DFT results

crystal, space group, system, method, mean atomic volume [Å^3/atom], experiment
SiO2, "P6_222, hexagonal", -2.4% biaxial strain in the (10-10) plane, non-SCC DFTB (tight binding), 13, unstrained SiO2 (P6222): volume 13.23 Å³/atom (diffraction)
B2 PtZr, -, -, EAM (force field), 20, volume 18.13 Å³/atom (diffraction)